Zr<sub>2</sub>As<sub>4</sub>O<sub>13</sub>F<sub>2</sub> [C2, #5]; r²SCAN+rVV10; volume per atom: 15.9 Å³/atom
Mg2ScRuO6 [R3]; r2SCAN; volume per atom: 10.7 Å³/atom
Cs<sub>2</sub>NbOBr<sub>5</sub> [I4mm, #107]; r2SCAN; volume per atom: 35.0 Å³/atom
niobium telluride NbTe<sub>3</sub> [Cmcm, #63]; rev-vdW-DF2; volume per atom: 26.4 Å³/atom
CaMn4O5 [I4/m]; r²SCAN+U; volume per atom: 11.5 Å³/atom
Mg<sub>4</sub>Ni<sub>6</sub>SiP [R-3m, #166]; PBEsol; volume per atom: 12.7 Å³/atom
Nb2MoGe2 [P4/mbm], no spin; r2SCAN; volume per atom: 16.2 Å³/atom
Nb-Ni-Ga compound NbNi<sub>4</sub>Ga<sub>3</sub> [P4/mmm, #123]; PBE; volume per atom: 13.0 Å³/atom
nickel aluminum silicide Ni<sub>2</sub>Al<sub>2</sub>Si<sub>3</sub> [I4/mmm, #139]; r2SCAN; volume per atom: 14.2 Å³/atom
half-Heusler FeTiTe; r2SCAN; volume per atom: 16.6 Å³/atom
BeRe2O8 [P-3m1]; r²SCAN+rVV10; volume per atom: 13.6 Å³/atom
Tl<sub>2</sub>CdI<sub>2</sub>Cl<sub>2</sub> [I4/mmm, #139]; r2SCAN; volume per atom: 34.2 Å³/atom
Ti<sub>2</sub>SbTe<sub>2</sub> [P-3m1, #164]; r²SCAN+rVV10; volume per atom: 25.6 Å³/atom
HgIBr [P21/m]; r²SCAN+D4; volume per atom: 37.1 Å³/atom
lithium copper oxide Li<sub>2</sub>CuO<sub>3</sub> [P3<sub>1</sub>12, #151]; r2SCAN; volume per atom: 8.1 Å³/atom
Mg3Ag [P63/mmc]; r2SCAN; volume per atom: 20.9 Å³/atom
MgInAlTe4 [I-4]; HSEsol; volume per atom: 33.5 Å³/atom
lithium carbide LiC<sub>2</sub> [P6/mmm, #191]; PBE; volume per atom: 6.8 Å³/atom
thallium copper mercury selenide TlCuHgSe<sub>2</sub> [I-4m2, #119]; r²SCAN+rVV10; volume per atom: 23.7 Å³/atom
magnesium vanadium nitride MgV<sub>2</sub>N<sub>4</sub> [R-3m, #166]; r²SCAN+rVV10; volume per atom: 11.9 Å³/atom
ZnMoTeO<sub>6</sub> [P2<sub>1</sub>2<sub>1</sub>2, #18]; PBE; volume per atom: 14.3 Å³/atom [expt.: volume 13.16 Å³/atom (293 K, diffraction)]
Sc-Ga compound ScGa<sub>4</sub> [Imma, #74]; r2SCAN; volume per atom: 17.1 Å³/atom
gadolinium tantalum nitride Gd<sub>3</sub>Ta<sub>2</sub>N<sub>6</sub> [I4/mmm, #139]; r2SCAN; volume per atom: 14.0 Å³/atom
Be<sub>2</sub>BCN [P6<sub>3</sub>/mmc, #194]; HSE06; volume per atom: 6.8 Å³/atom